As measured, Ag1 In3 K2 Se6 (C2/c) has a volume of 29.69 Å³/atom (293 K, diffraction).
Q: What does PBE+D3 give for monoclinic Ag1 In3 K2 Se6 (C2/c, no. 15)?
A: The volume is 29.9 Å3/atom.